Mn(BF4)F2 (P2_1) / r²SCAN+U+rVV10 / calculated energy band gap 1.68 eV
Cs2CdTcCl6 (Fm-3m) / DFT-r2SCAN / ΔH_f -1.55 eV/atom
TiBe4Al (F-43m) / DFT-r2SCAN / maximum magnetic moment on an individual atom 0.77 Bohr magnetons / magnetization 0.23 T / Fermi-level spin polarization magnitude 77 % / lowest energy among non-FM spin configurations, referenced to FM 21 meV per magnetic atom
SrCr3O4 (Pm-3n) / r²SCAN+U / V/N 12.1 Å³ per atom
AgBaSeF (P4/nmm) / DFT-HSE06 / calculated energy band gap 2.33 eV
Li3Mg2ZnN3 (I-4m2) / DFT-r2SCAN / ΔH_f -0.65 eV/atom
AgGaSnSe4 (I-4) / r²SCAN+rVV10 / V/N 26.7 Å³ per atom
Li3PO2F4 (Amm2) / DFT-HSE06 / ΔH_f -2.74 eV/atom
Li16CaMg12 (I-43m) / DFT-r2SCAN / ΔH_f 0.00 eV/atom
2H-AuAlO2 (P6_3/mmc) / DFT-r2SCAN / V/N 11.1 Å³ per atom
BaZnPF (P4/nmm) / DFT-r2SCAN / ΔH_f -2.11 eV/atom
BaRhPd4As3 (Cmcm) / DFT-PBE / net magnetic moment μ 0.00 μB/atom
CsScI3 (P63/mmc) / r²SCAN+rVV10 / ΔE_rxn for decomposition yielding solid iodine 2.03 eV per I atom / first-stage gravimetric iodine release capacity 45.4 %
CNCl (chlorocyanogen) (Pmmn) / r²SCAN+D4 / ρ_calc 1.72 g/cc
MnTcO3 (R3c), double counting: following, kelvin: 600 / PBEsol+DMFT at 600 K, paramagnetic / paramagnetic DFT+DMFT gap 1.5 eV / max. long-lived local moment m_z (DMFT, PM phase) 4.8 Bohr magnetons / max. local √⟨m_z²⟩ (DMFT) 4.84 Bohr magnetons
LuCoAl (P3m1) / DFT-r2SCAN / V/N 16.7 Å³ per atom
Mo5PtB2 (I4/mcm) / DFT-PBE / net magnetic moment μ 0.00 μB/atom
SnP2F2 (Pm) / optB86b-vdW / ΔH_f -1.33 eV/atom
NaBeAs (P2_13) / DFT-HSE06 / calculated min. direct gap 2.15 eV
Sr3Mn5As4Se2 (Cm) / r²SCAN+rVV10 / ρ_calc 4.82 g/cc / cohesive energy 3.97 eV/atom
Na2Fe5O8 (C2) / DFT-r2SCAN / E(lowest collinear) − E(noncollinear) 0.0 meV per magnetic atom / energy lowering due to spin noncollinearity with the structure frozen 0.0 meV per magnetic atom / stabilisation energy of non-coplanar magnetic order with respect to the lowest-energy planar or collinear order 0.0 meV per magnetic atom / E(trial's own order) − E(lowest order found, collinear or not) 0.0 meV per magnetic atom / m_net per magnetic atom (spins free to rotate) 0.80 Bohr magnetons / net magnetization μ₀M with unconstrained spin directions 0.23 T
Pb2HfO4 (P2_1/c) / DFT-PBE / net magnetic moment μ 0.00 μB/atom
ScAl(BO3)2 (P312) / DFT-r2SCAN / V/N 9.1 Å³ per atom
KNiO3 (P6_3/mmc) / r²SCAN+U (remark: the magnetic order is undecided) / maximum magnetic moment on an individual atom 0.29 Bohr magnetons / magnetization 0.17 T / Fermi-level spin polarization magnitude 100 % / lowest energy among non-FM spin configurations, referenced to FM 0.0 meV per magnetic atom
Be4SiB4 (Cc) / DFT-PBE / V/N 8.0 Å³ per atom
ThFe2P2 (P4/nmm) / DFT-r2SCAN (remark: the magnetic order is undecided) / net magnetic moment μ 0.51 μB/atom
NiGa2 (Fm-3m), nonmagnetic calculation / DFT-r2SCAN / shear modulus 43 GPa / Young's modulus (Y) 115 GPa
Na5P3O10 (sodium triphosphate) (C2/c) / DFT-r2SCAN / V/N 13.1 Å³ per atom; vs experiment: volume = 13.04 Å³/atom (diffraction)
Pt2SiS4 (P4/nmm) / DFT-HSE06 / calculated min. direct gap 2.48 eV
KBaOsO4 (I4mm) / DFT-r2SCAN / ρ_calc 6.93 g/cc / cohesive energy 5.13 eV/atom
CaMgRh3Si (R-3m) / DFT-r2SCAN / V/N 16.1 Å³ per atom
CeNi2GeP (I4mm) / the free ion's multiplets / effective paramagnetic moment μ_eff of the isolated f-electron ion at 300 K 2.6 Bohr magnetons